Computed values

tetragonal SnGeS4 (I-4), +1.6% uniaxial strain along [100] / DFT-PBEsol / cell length c 9.270 angstrom / calculated density 3.443 g cm⁻³ / average distance from each atom to its closest neighbor 2.255 angstrom / shortest S–neighbor distance in the first coordination shell 2.222 angstrom / distance from S to its farthest first-shell neighbor 2.419 angstrom / mean transverse normal strain -0.297 %
trigonal Ga2NAs (P3m1), +0.5% biaxial strain in the (10-10) plane / DFT-PBE / cell length c 6.128 angstrom / calculated density 5.417 g cm⁻³ / average distance from each atom to its closest neighbor 2.119 angstrom / shortest Ga–neighbor distance in the first coordination shell 1.975 angstrom / distance from Ga to its farthest first-shell neighbor 2.168 angstrom / strain perpendicular to the (10-10) plane -0.389 %
ice VIII (dihydrogen monoxide) / PBE+D3(BJ) (remark: doubtful) / cell length c 6.806 angstrom; vs lab value: a = 4.678, c = 6.803 Å (diffraction)
rhombohedral BaFe2HfO6 (R3), +2% biaxial strain in the (10-10) plane / DFT-PBE / cell length c 14.85 angstrom / calculated density 6.668 g cm⁻³ / average distance from each atom to its closest neighbor 2.021 angstrom / shortest O–neighbor distance in the first coordination shell 1.908 angstrom / distance from O to its farthest first-shell neighbor 2.456 angstrom / strain perpendicular to the (10-10) plane -1.251 %
trigonal AgLiClBr (P3m1), +2% biaxial strain in the (10-10) plane / DFT-PBE / cell length c 7.112 angstrom / calculated density 3.568 g cm⁻³ / average distance from each atom to its closest neighbor 2.536 angstrom / shortest Li–neighbor distance in the first coordination shell 2.474 angstrom / distance from Li to its farthest first-shell neighbor 2.611 angstrom / strain perpendicular to the (10-10) plane -2.619 %
rhombohedral AlCu (R-3m), -0.5% biaxial strain in the (10-10) plane / DFT-PBE / cell length c 24.85 angstrom / calculated density 5.381 g cm⁻³ / average distance from each atom to its closest neighbor 2.556 angstrom / shortest Al–neighbor distance in the first coordination shell 2.558 angstrom / distance from Al to its farthest first-shell neighbor 2.833 angstrom / strain perpendicular to the (10-10) plane 0.631 %; vs lab value: unstrained AlCu (body-centered orthorhombic): density 5.13 g/cm³
tetragonal MnCoPt6 (P4mm), +0.5% uniaxial strain along [100] / DFT-PBEsol / cell length c 7.700 angstrom / calculated density 18.62 g cm⁻³ / average distance from each atom to its closest neighbor 2.705 angstrom / shortest Co–neighbor distance in the first coordination shell 2.686 angstrom / distance from Co to its farthest first-shell neighbor 2.734 angstrom / mean transverse normal strain -0.175 %
tetragonal Rb3TaO8 (I-42m), +2.4% uniaxial strain along [100] / DFT (LDA) / cell length c 7.609 angstrom / calculated density 5.066 g cm⁻³ / average distance from each atom to its closest neighbor 1.833 angstrom / shortest Rb–neighbor distance in the first coordination shell 2.703 angstrom / distance from Rb to its farthest first-shell neighbor 3.268 angstrom / mean transverse normal strain -0.606 %; vs lab value: unstrained Rb3TaO8 (I-42m): a = 7.05, c = 8.05 Å (powder, X-ray diffraction)
Ga4AlN5 (I-4m2), -0.75% biaxial strain in the (100) plane / DFT-PBE / cell length c 22.39 angstrom / calculated density 5.471 g cm⁻³ / average distance from each atom to its closest neighbor 1.941 angstrom / shortest N–neighbor distance in the first coordination shell 1.902 angstrom / distance from N to its farthest first-shell neighbor 1.969 angstrom / strain perpendicular to the (100) plane 0.400 %
RuRh (R-3m), -0.75% biaxial strain in the (11-20) plane / DFT-r2SCAN / cell length c 13.12 angstrom / calculated density 12.53 g cm⁻³ / average distance from each atom to its closest neighbor 2.663 angstrom / shortest Ru–neighbor distance in the first coordination shell 2.663 angstrom / distance from Ru to its farthest first-shell neighbor 2.687 angstrom / strain perpendicular to the (11-20) plane 0.432 %
AlIn3O6 (R3), -0.8% biaxial strain in the (11-20) plane / DFT-PBE / cell length c 14.15 angstrom / calculated density 6.547 g cm⁻³ / average distance from each atom to its closest neighbor 2.009 angstrom / shortest O–neighbor distance in the first coordination shell 1.922 angstrom / distance from O to its farthest first-shell neighbor 2.308 angstrom / strain perpendicular to the (11-20) plane 0.652 %
CsTiICl2 (P4/mmm), -0.75% uniaxial strain along [100] / DFT-PBEsol / cell length c 5.689 angstrom / calculated density 4.307 g cm⁻³ / average distance from each atom to its closest neighbor 2.802 angstrom / shortest Ti–neighbor distance in the first coordination shell 2.516 angstrom / distance from Ti to its farthest first-shell neighbor 2.845 angstrom / mean transverse normal strain 0.296 %